DFT results

MgS2 (R-3m), started as C2/m
functional: PBE+D3(BJ)
calculated minimum direct band gap: 1.059 eV

MgTl2N2 (R-3m)
functional: GGA-PBEsol
calculated band-gap energy: 0.0 eV

ordered Cd0.2Mg0.8S (R3m)
functional: GGA-PBEsol
remark: without LO-TO splitting
highest Γ-point phonon frequency: 398 cm^-1

FeGa4 (Im-3m)
functional: MACE-MPA-0 (machine-learned potential)
Poisson's ratio (Voigt–Reuss–Hill average): 0.220
longitudinal sound velocity vl (polycrystalline): 5.159 km s⁻¹
aggregate shear-wave velocity VS: 3.092 km s⁻¹
elastic Debye temperature θD: 398.4 K

Cs2ScInBr6 (Fm-3m)
functional: GGA-PBE
ΔHf: -1.7 eV/atom

Sn2LaTaO6 (C2/m)
functional: MACE-MPA-0+D3(BJ) (machine-learned potential)
bulk modulus B0: 91 GPa

GeBiSbSe4, ultrathin sheet
functional: GGA-PBEsol
electron affinity χ: 4.8 eV

Na2ZnSe2 (Ibam)
functional: LDA
calculated band-gap energy: 1.7 eV
lab value: band gap = 2.9 eV (powder, diffuse reflectance)

α-WO3 (P4/nmm), (100) biaxial strain, ε = -0.5%
functional: r²SCAN
remark: doubtful
harmonic mean of the directional hole effective masses: 1.627 mₑ

Ge2Si4C (Cm), (010) biaxial strain, ε = -1%
functional: LDA
mean density of states in a window of roughly ±0.4 eV centred on EF: 0.070 states/eV per atom
total energy per atom referenced to zero strain: 2.628 meV/atom
average in-plane normal stress (+ tensile, − compressive): -2.512 GPa

HfWTi2O8 (Pm)
functional: SevenNet-0 (machine-learned potential)
remark: without LO-TO splitting
highest Γ-point phonon frequency: 689 cm^-1

Al4NPSb2 (R3m), under an applied pressure of 0.5 GPa
functional: GGA-PBEsol
average volume per atom: 22 Å^3/atom

In3Al2GaSb3As3 (Cm)
functional: GGA-PBE
mean density of states in a window of roughly ±0.4 eV centred on EF: 0.086 states/eV per atom

YAlN2 (P3m1)
functional: GGA-PBEsol
elastic constant C33: 202.1 GPa
elastic constant C44: 29.38 GPa
harmonic mean of the directional hole effective masses: 1.716 mₑ

CsCl-type LuHg (Pm-3m)
functional: r²SCAN
mean density of states in a window of roughly ±0.2 eV centred on EF: 0.554 states/eV per atom
mean Fermi speed: 6.553 10⁵ m/s

Sr2HfTiO6 (Pmm2), +2% uniaxial strain along [010]
functional: GGA-PBEsol
lattice parameter a: 3.994 Å
length of lattice vector b: 8.091 Å
cell length c: 4.036 Å
volumetric mass density: 6.335 g/cm³
average nearest-neighbour interatomic distance: 2.095 Å
min. O–1NN distance: 1.845 Å

WMo2Re2S10, ultrathin sheet, +3.6% equibiaxial in-plane strain
functional: GGA-PBE
average nearest-neighbour interatomic distance: 2.415 Å
out-of-plane distance between the outermost atoms: 3.105 Å
min. Re–1NN distance: 2.377 Å
largest Re–ligand distance in the first coordination shell: 2.516 Å

ilmenite CdTiO3, (0001) biaxial strain, ε = -1%
functional: HSE
calculated band-gap energy: 4.6 eV
lab value: CdTiO3 (R-3): band gap = 3.98 eV (film, 125.07 nm, UV-Vis transmission)

Bi2RuScO6 (P4/mmm)
functional: SevenNet-l3i5 (machine-learned potential)
min. optical phonon freq. at Γ (imag. as negative): -265.5 cm^-1

GaAl5As6 (Pmm2), +1% uniaxial strain along [010]
functional: LDA
electron effective mass m*: 0.31 mₑ

ZrS2 (Pca21)
functional: HSE06@PBE
calculated minimum direct band gap: 2.203 eV

MnP-type NiSi (Pnma)
functional: LDA
mean density of states in a window of roughly ±0.2 eV centred on EF: 0.239 states/eV per atom

TiSi (Cmmm), +2.25% shear strain between [010] and [001]
functional: GGA-PBE
calculated band-gap energy: 0.0 eV
lab value: unstrained TiSi (Pnma): band gap = 0 eV (metallic, no gap)

Sc2O3 (R-3c), under an applied pressure of 6 GPa
functional: GGA-PBEsol
ΔV/V0: -3.036 %

thortveitite-type In2Si2O7, (001) biaxial strain, ε = +2%
functional: HSE06@PBE
calculated minimum direct band gap: 4.519 eV

RuTi2 (Fm-3m), in the unit cell of CoTi2
functional: GGA-PBEsol
mean density of states in a window of roughly ±0.2 eV centred on EF: 1.404 states/eV per atom

Hf2Ti3Mo3N8 (Pm), at 10 GPa
functional: r²SCAN
calculated band-gap energy: 0.0 eV

Ba (Im-3m)
functional: AM05
mean density of states in a window of roughly ±0.2 eV centred on EF: 1.241 states/eV per atom
mean Fermi speed: 3.660 10⁵ m/s
intraband plasma frequency ωp (isotropic average): 3.051 eV
direction-averaged ρλ: 22.55 10⁻¹⁶ Ω m²

Ba3PbO (Pm-3m), in the unit cell of Sr3PbO
functional: GGA-PBEsol
average nearest-neighbour interatomic distance: 2.769 Å
⟨dNN⟩ (Ba site, 2-fold coordination): 2.557 Å

VSSe, ultrathin sheet, -1% equibiaxial in-plane strain
functional: PET-OMat-S (machine-learned potential)
total energy per atom referenced to zero strain: 1.888 meV/atom
mean normal membrane stress (tension positive): -0.998 N/m

MnFe2Ni3 (P2/m), (001)-plane biaxial strain: -2.25%, cell clamped out of plane
functional: SevenNet-l3i5 (machine-learned potential)
total energy per atom referenced to zero strain: 18.94 meV/atom
average in-plane normal stress (+ tensile, − compressive): -12.24 GPa

CaPbHfTiO6 (P-42c)
functional: GGA-PBE
remark: doubtful
harmonic mean of the directional hole effective masses: 1.374 mₑ